We ran GGA-PBE on the (100) surface of In6Al [C2/m] (11.7 Å film) and found that its density of states within about 0.2 eV of the Fermi level is 0.500 states/eV per atom. When Pb substituting for Hf (PbHf) in AlB2-type hafnium diboride [P6/mmm] (25% Pb substitution) is calculated with GGA-PBEsol, the lattice constant a is 3.123 Å, the lattice constant c is 3.725 Å, the mean distance from the doped site to its 12 nearest neighbours is 2.617 Å and the change in volume per atom is 7.323 %. When Sn substituting for Ta (SnTa) in Ta2Si (ditantalum silicide) [I4/mcm] (1 out of 16) is calculated with r2SCAN meta-GGA, the lattice constant a is 6.207 Å, the lattice constant c is 5.040 Å, the mean distance from the doped site to its 15 nearest neighbours is 3.051 Å and the change in volume per atom is 0.844 %. When the Cu4Al (10-11) surface [R-3m] (t_film = 9.0 Å) is calculated with SevenNet-0 (machine-learned potential), the surface energy is 1.21 J/m². When Hg substituting for Ga (HgGa) (site 1 of 3) in ordered Ga1.5Al0.5O3 [R3] (1 out of 12) is calculated with GGA-PBEsol, the net spin moment of the cell is 1 μB and the largest spin moment on one atom is 0.176 μB. We ran GGA-PBE on InGa5P6 [P3m1] and found that its formation energy is -0.36 eV per atom. We ran DFT-LDA on the (010) surface of CoNiGe2 [Pmc21] (11.9 Å film) (remark: doubtful: it includes the strain energy of another functional's geometry) and found that its surface energy is 2.23 J/m². We ran DFT-LDA on Sn substituting for P in CaCd2P2 [P-3m1] (1 in 12) and found that its substitution energy is 1.61 eV. When ScAuGe [F-43m] is calculated with PET-OMat-S (machine-learned potential), the formation energy is -0.71 eV per atom. We ran DFT-LDA on the CrSn2 (0001) surface [P6422] (t_film = 9.9 Å) and found that its work function is 4.37 eV. We ran rev-vdW-DF2 on a sheet of CrBr3 [R-3] (2 layers) and found that its mean distance to the nearest neighbour is 2.502 Å, its height between the outermost atoms is 8.970 Å and its mean spacing of the layers is 6.101 Å. We ran GGA-PBEsol on cubic perovskite potassium bismuthate and found that its lattice constant a is 4.212 Å, its density is 6.581 g/cm³, its mean distance to the nearest neighbour is 2.280 Å and its mean distance from K to its 12 nearest neighbours is 2.978 Å. In experiments on it, a = 4.229 Å (cubic perovskite, high-pressure synthesised). When a (111)-oriented surface of Ru2P (diruthenium phosphide) [Fm-3m] (t_film = 6.3 Å) is calculated with MACE-MPA-0 (machine-learned potential), the surface energy is 1.65 J/m². We ran DFT-LDA on the (110) surface of CoAgAl2 [P4/mmm] (8.2 Å film) and found that its work function is 4.89 eV. We ran GGA-PBE on rock-salt PbTe [Fm-3m] and found that its volume is 35.4 Å³ per atom. As measured, it has a volume of 33.73 Å³/atom (diffraction). We ran GGA-PBEsol on ordered Sn0.125Ge0.125Si0.75O2 [Immm] and found that its calculated band gap is 3.56 eV.